Computed values

| compound | space group | system | method | remark | result | lab value |
|---|---|---|---|---|---|---|
| Heusler MnCo₂Si(110) slab | - | slab thickness = 5.9 Å | DFT-PBEsol | - | computed E_gap 0.00 eV | bulk MnCo2Si (full-Heusler, Fm-3m): band gap = 0 eV (metallic, no gap) |
| fluorite-type NiSi₂(110) slab | - | slab thickness = 9.6 Å | DFT (LDA) | - | computed E_gap 0.00 eV | - |
| NbWSi4 | C2/m | (100) surface, 4.0 Å film | DFT-PBE | - | average distance from each atom to its closest neighbor 2.534 angstrom; z_max − z_min of the slab's atomic positions 2.491 angstrom; shortest interatomic distance 2.491 angstrom | - |
| Co₂B | I4/mcm | - | PET-OMat-S (machine-learned potential) | - | enthalpy of formation -0.26 eV atom⁻¹ | - |
| Hf₃C₂N(010) slab | Immm | slab thickness = 6.8 Å | DFT-PBEsol | - | electron work function 3.23 eV | - |
| A15 Ti3Ir | Pm-3n | Co substituting for Ir, 1 in 8 | DFT-PBEsol | - | energy of substitution 1.80 eV | - |
| LiCdPtSn | F-43m | neutral tin-on-platinum antisite, supercell size: 32 atoms | DFT (LDA) | - | density of electronic states g(E) within roughly 0.4 eV on either side of the Fermi level 0.261 states/eV per atom | - |
| tetragonal ZrO₂(100) slab | - | slab thickness = 10.8 Å | DFT (r2SCAN) | - | computed E_gap 3.96 eV | bulk ZrO2 (tetragonal, P42/nmc): band gap = 5.8 eV |
| Cd(001) slab | I4/mmm | slab thickness = 13.1 Å | DFT (LDA) | doubtful: it includes the strain energy of another functional's geometry | γ_surf 1.11 J/m2 | Cd (phase not stated): mean surface energy = 0.67 J/m² (573 K) |
| InAl2N3 | - | (11-20) film, about 10 Å thick (on the ordered crystal's own axes) | DFT-PBEsol | - | computed E_gap 1.10 eV | - |
| In₃GaAlPAs₄ | Cm | - | r2SCANh | doubtful: it includes the strain energy of another functional's geometry | mixing enthalpy with respect to Imm2 Ga₄AlPAs₄ and Imm2 In₄AlPAs₄ 5.93 meV per atom | - |
| GaInO3 | R-3 | - | DFT-PBE | - | highest zone-center phonon frequency of the computed cell 608.6 1/cm | - |
| Ta₃CN₂(010) slab | Cm | slab thickness = 4.4 Å | DFT-PBEsol | - | average distance from each atom to its closest neighbor 2.088 angstrom; z_max − z_min of the slab's atomic positions 2.772 angstrom; shortest interatomic distance 2.013 angstrom | - |
| antiferrodistortive SrTiO₃ | - | - | DFT (LDA) | - | electron effective mass m* 0.58 m0 | electron mass = 1.5 m_e (single crystal, quantum oscillations) |
| MoNi | P4/nmm | - | DFT-PBE | - | enthalpy of formation 0.08 eV atom⁻¹ | - |
| Bi₂Sb₂S₃Te₃(010) slab | Cm | slab thickness = 8.3 Å | hybrid DFT (HSE06) | - | computed E_gap 1.60 eV | - |
| wurtzite MgTe(10-10) slab | - | slab thickness = 7.9 Å | PBEsol+D3 | - | ionization potential 5.85 eV | - |
| B2 IrAl | Pm-3m | zinc replacing aluminum, on 1 of 16 sublattice sites | DFT-PBEsol | - | energy of substitution 0.89 eV | - |
| carobbiite (KF) | - | - | PBE+D3 | doubtful: it includes the strain energy of another functional's geometry | enthalpy of formation -2.82 eV atom⁻¹ | formation enthalpy = -136.2 kcal/mol (NaCl type, 298 K) |
| BN | P-6m2 | - | rev-vdW-DF2 | - | enthalpy of formation -1.37 eV atom⁻¹ | BN (phase not stated): formation enthalpy = -59.97 kcal/mol, or -1.3 eV/atom (298 K, crystalline, fluorine bomb calorimetry) |
| SrCaSi(010) slab | Pnma | slab thickness = 9.8 Å | HSE06@PBE | - | CBM depth below vacuum 2.33 eV | - |
| NiZnAs₂Te₂(100) slab | Pmn2₁ | slab thickness = 8.7 Å | DFT (LDA) | - | density of electronic states g(E) within roughly 0.2 eV on either side of the Fermi level 0.272 states/eV per atom | - |
| GaAl₇N₆P₂ | P1 | neutral nitrogen vacancy (site 5 of 6), supercell size: 32 atoms | HSEsol | doubtful | net μ_spin per cell 0.500 Bohr magnetons; largest local magnetic moment (spin contribution) 0.105 Bohr magnetons | - |
| YScInN₃(11-20) slab | P3m1 | slab thickness = 10.1 Å | DFT-PBE | - | ionization potential 3.67 eV | - |
| CsRbPb₂Sn₂O₇ | P3 | - | DFT-PBEsol | - | enthalpy of formation -1.48 eV atom⁻¹ | - |
| Si3Ge2Sn | P3m1 | neutral Sn vacancy, 24-atom cell, from the pure elements | PET-MAD-S 1.6 (machine-learned potential) | - | ΔEf 2.23 eV | - |
| PbO-type FeTe | - | neutral iron vacancy, supercell size: 32 atoms | rev-vdW-DF2 | - | average displacement of first-nearest-neighbor atoms away from the defect site -0.040 angstrom; maximum host-atom displacement Δr_max 0.109 angstrom | - |
| θ-Al2O3 | C2/m | (100) surface, 22.9 Å film | DFT-PBEsol | - | average distance from each atom to its closest neighbor 1.798 angstrom; z_max − z_min of the slab's atomic positions 21.17 angstrom; shortest interatomic distance 1.759 angstrom | - |
| AlBN2 | Cm | (010) surface, 8.1 Å film | HSE06@PBE | - | computed min. direct gap 3.311 eV | - |
| BAs | P6₃/mmc | sheet, 2-layer slab | hybrid DFT (HSE06) | - | computed min. direct gap 0.702 eV | bulk BAs (F-43m): smallest direct gap = 4.12 eV (298 K, ellipsometry) |
| ZrSiC₂(11-20) slab | P6₃mc | slab thickness = 8.3 Å | DFT-PBE | - | ionization potential 3.69 eV | - |
| BaSnS₂ | - | (010) film, t ≈ 12 Å, outermost Ba atoms replaced with Pb | TPSS | - | ionization potential 4.89 eV | - |